Computed values

compound, space group, case, method, remark, result, experimental value
RbC, Immm, -, GGA-PBEsol, -, V/N 29 Å³ per atom, -
Y2AuGe, Amm2, using the Y2PdGe cell parameters, GGA-PBEsol, -, minimum optical phonon frequency ω_min at the Γ point (imaginary modes negative) 86.83 cm⁻¹, -
LiCdCl3, Pm-3m, -, GGA-PBEsol, -, conduction-band effective mass 0.25 m0, -
CrAlSe3, Cmc2_1, -, HSE, -, net magnetization 0.6 Bohr magnetons per atom, -
monoclinic gallium(II) telluride, -, -, r2SCAN+D3(BJ), -, length of lattice vector a 17.60 Å; b 4.088 Å; c-axis lattice parameter 10.55 Å; density 5.373 g/cm^3; average nearest-neighbour interatomic distance 2.539 Å; lattice angle β of the conventional cell 105.4 deg, "a = 17.404, b = 4.077, c = 10.456 Å (on the paper's own axes), density 5.44 g/cm³ (monoclinic)"
BiGaO2S, P4mm, -, SevenNet-l3i5 (machine-learned potential), -, incompressibility 86 GPa, -
LaBi2O4Br, P4/mmm, -1.6% [100] uniaxial strain, r²SCAN, without LO-TO splitting, highest phonon wavenumber at q = 0 (without LO–TO splitting) 516 cm⁻¹, -
Sc3Bi2, R-3m, -, HSE, without LO-TO splitting, highest phonon wavenumber at q = 0 (without LO–TO splitting) 263 cm⁻¹, -